BeY3PS4 (P-43m), (001) biaxial strain, ε = -3% / PBE / energy relative to the unstrained cell: 13.52 meV/atom / mean in-plane stress, positive in tension: -3.182 GPa
HfZrV2Si2Ge2 (Pmm2), -1.5% uniaxial strain along [001] / PBEsol / longest distance from Zr to its first shell of neighbours: 2.931 Å / mean transverse strain: 0.524 %
PbZnO2 (P4/nmm) / LDA / hole mass (harmonic mean over directions): 0.806 m_e
Ta2NbC3 (P3) / PBEsol / formation energy: -0.14 eV/atom
ordered MgTe0.5S0.5 (P-4m2) / PBE / volume: 28.2 Å³/atom
PbC3 (P-4m2) / PBE / density of states within about 0.2 eV of the Fermi level: 0.378 states/eV per atom / mean Fermi velocity: 6.512 10⁵ m/s
ScMnBC (P4mm) / MACE-MPA-0 (machine-learned potential) / volume: 11.0 Å³/atom
C (Fd-3m), -0.5% biaxial strain in the (001) plane / GW (G0W0@PBE) / computed smallest direct gap: 7.366 eV [experiment: unstrained C (diamond, Fd-3m): smallest direct gap = 7.3 eV (Γ25'v to Γ15c)]
Cs4Au6S5 (P31m), +1.5% biaxial strain in the (0001) plane / PET-MAD-S 1.6+D3(BJ) (machine-learned potential) / volume: 31.9 Å³/atom [experiment: unstrained Cs4Au6S5 (P31m): volume = 32.04 Å³/atom (diffraction)]
ZrWN2 (P-6), (0001) biaxial strain, ε_∥ = -3%, ε_⊥ = 0 / SCAN / density of states within about 0.4 eV of the Fermi level: 0.142 states/eV per atom
AgCu2Al (F-43m), at 6 GPa / PBEsol / volume: 13.0 Å³/atom
PdNi3Ti2Si2 (Pmm2) / PBEsol / density: 7.254 g/cm³ / mean distance to the nearest neighbour: 2.503 Å / lattice constant a: 3.910 Å / lattice constant b: 3.924 Å / lattice constant c: 6.482 Å / mean distance from the Ti site to its first shell of neighbours: 2.534 Å
SiGe2C (R3m) / rev-vdW-DF2 / density of states within about 0.2 eV of the Fermi level: 0.271 states/eV per atom / mean Fermi velocity: 7.974 10⁵ m/s
InGa2P3 (Imm2), (001) biaxial strain, ε_∥ = +2%, ε_⊥ = 0 / GW (G0W0@PBE) / computed band gap: 1.74 eV
antifluorite dipotassium hexabromoosmate / MACE-MPA-0 (machine-learned potential) / lowest optical phonon at the zone centre (negative if imaginary): -26.07 cm⁻¹
CaCuO2 (P4/mmm) / PBE / density of states within about 0.2 eV of the Fermi level: 0.172 states/eV per atom / mean Fermi velocity: 6.755 10⁵ m/s
ReSeTe (P-6m2) / r²SCAN+rVV10 / density of states within about 0.2 eV of the Fermi level: 0.669 states/eV per atom / spin polarisation near the Fermi level: 40.30 % / largest spin moment on one atom: 0.891 μB
Nd2Co3Si5 (Ibam) / PBE / formation energy: -0.72 eV/atom
NbWCSi (Pmm2) / MACE-MPA-0 (machine-learned potential) / volume: 13.4 Å³/atom
CoCu (P3m1) / r²SCAN / density of states within about 0.2 eV of the Fermi level: 0.533 states/eV per atom / spin polarisation near the Fermi level: -49.08 % / largest spin moment on one atom: 1.903 μB
ordered Hf0.25Zr0.75O2 (P2) / PBEsol / computed smallest direct gap: 4.216 eV
rhombohedral diantimony triselenide / PET-OMAD-S+D3(BJ) (machine-learned potential) / volume: 24.8 Å³/atom [experiment: Sb2Se3 (Pnma): volume = 26.92 Å³/atom (diffraction)]
CoAgAl2 (P4/mmm), (001) biaxial strain, ε = -2% / PET-OMat-S (machine-learned potential) / volume: 14.0 Å³/atom
8H-carborundum, -4.5% [0001] uniaxial strain, lateral dimensions fixed / PET-OMAD-S (machine-learned potential) / energy relative to the unstrained cell: 36.00 meV/atom / uniaxial stress, positive in tension: -25.35 GPa